Simulation summary

Within vdW-DF2, GaIn4P3Sb2 in R3m, No. 160 is found to have a volume per atom of 32.4 Å³/atom. Within DFT (PBE), CdGeP2 in I-42d (on the lattice of ZnGeP2) is found to have a mean nearest-neighbour distance of 2.325 Å and an average distance from the Cd site to its 4 nearest neighbors of 2.466 Å. zirconium silicon telluride (ZrSiTe) in P4/nmm, No. 129 (+1% biaxial strain in the (100) plane) was studied in PBE+D3(BJ), where its wavenumber of the lowest-lying optical phonon at the Brillouin zone centre (negative if imaginary) equals 87.76 cm-1. CoIr3Ni2Si3 in P3m1 was studied in DFT (PBE) (remark: doubtful), where its N(E) within ~0.2 eV of EF equals 0.880 states/eV per atom. Within DFT (PBE), RuCoNi2 in Cc (-2.4% uniaxial strain along [100]) is found to have a calculated band gap Eg of 0.00 eV. Within MEAM (force field), Fe5Ni in R-3m, No. 166 (+0.8% biaxial strain in the (11-20) plane) is found to have a strain energy of 0.677 meV/atom and a ⟨σ∥⟩ (tension positive) of 0.944 GPa. Within DFT (PBEsol), GaBN2 in P-4m2 is found to have a wavenumber of the lowest-lying optical phonon at the Brillouin zone centre (negative if imaginary) of 337.1 cm-1. Al7Cu in C2/m, No. 12 was studied in DFT (PBEsol), where its volume per atom equals 15.4 Å³/atom. SrCaHf2O6 in Fm-3m was studied in MACE-MPA-0 (machine-learned potential), where its volume per atom equals 14.0 Å³/atom. Within GFN1-xTB (tight binding), GeSi in P-6m2, No. 187 (remark: without LO-TO splitting) is found to have a maximum zone-center phonon frequency (no LO-TO splitting) of 380 cm-1. In experiments on Si0.5Ge0.5 (diamond-type random alloy, Fd-3m), the highest zone-centre phonon is 490 cm⁻¹ (film, 300 K, Raman scattering). Within WC, Hf3Si8Ti5 in Pm, No. 6 is found to have a formation energy from the elements of -0.84 eV per atom. Si3C2Ge in P3m1 was studied in DFT (PBEsol), where its N(E) within ~0.2 eV of EF equals 0.248 states/eV per atom.